crystal, symmetry, system, expt., functional, remark, result
Cd2HgS4Zn, No. 25, -, -, Stillinger-Weber (force field), -, bulk modulus 65 GPa
silver gallium oxide (AgGaO2), No. 122, -, -, GGA-PBEsol, doubtful: the cell is unstable against strain in DFT, c11 125.3 GPa; c12 145.2 GPa; c13 104.6 GPa; c33 113.8 GPa; c44 -26.31 GPa
BaLaAuO4, I4mm, -, -, OFR2, -, heat of formation -2.0 eV atom⁻¹
K4Pt2SSe3, No. 5, -, -, GGA-PBEsol, -, mean clamped-ion dielectric constant 6.087; zero-frequency electronic refractive index (directional average) 2.467
KCN, Pnma, -, "KCN (cubic, Fm-3m): refractive index = 1.41 (at 589 nm)", r2SCAN+D4, -, mean clamped-ion dielectric constant 1.548; zero-frequency electronic refractive index (directional average) 1.244
rhombohedral potassium niobate, No. 160, +1.6% biaxial strain in the (11-20) plane, unstrained KNbO3 (P4mm): volume = 12.98 Å³/atom (diffraction), MS0, -, volume 14 Å^3/atom
BaGa2Sn2Sr, No. 99, -, -, HSE, -, calculated band-gap energy 0.0 eV
Cd4SnSiO8, P2/m, -, -, r²SCAN, -, heat of formation -1.7 eV atom⁻¹